Simulation summary

compound & symmetry & observed & functional & remark & result \\
\hline
PdSiO2F2 & Cmcm & - & r2SCAN+rVV10 & - & formation energy from the elements -2.3 eV atom⁻¹ \\
copper(II) chloride & C2/c, monoclinic & - & r²SCAN & the magnetic order is undecided & magnetic moment per atom 0.0 μB/atom \\
RbCoOBr$_2$ & Pbcm, orthorhombic & - & r2SCAN+rVV10 & - & maximum on-site magnetic moment 2.44 μB; magnetization 0.00 T; FM stabilisation energy against the most favourable competing order -383 meV per magnetic atom \\
La$_2$PdCuGe$_6$ & P4mm, tetragonal & - & r²SCAN & - & volume per atom 20 Å3/atom \\
HoLuS$_3$ & R32, rhombohedral & - & r2SCAN+rVV10 & - & crystal density 6.01 g cm⁻³; signed distance to the hull of all other phases (positive above) 21 meV atom⁻¹ \\
TiMn$_2$ & Fd$\bar{3}$m, cubic & TiMn2 (P63/mmc): formation enthalpy -86.75 kJ/mol (298 K, drop calorimetry) & PBE & - & formation energy from the elements -0.2 eV atom⁻¹ \\
YTh$_2$As$_3$ & I4/mmm, tetragonal & - & r²SCAN & - & crystal density 8.14 g cm⁻³; signed distance to the hull of all other phases (positive above) 8 meV atom⁻¹; cohesion energy 5.77 eV atom⁻¹; total density of states (TDOS) at E$_F$ 0.44 per eV per atom \\
V$_3$Os & Fm$\bar{3}$m, cubic & - & r²SCAN & - & magnetic moment per atom 0.0 μB/atom \\